DFT results

* fcc Ti, (001) facet, 4.1-Å-thick slab: DFT (PBEsol) computed band gap 0.00 eV [expt.: bulk Ti (P63/mmc): band gap = 0 eV (a metal, no gap)]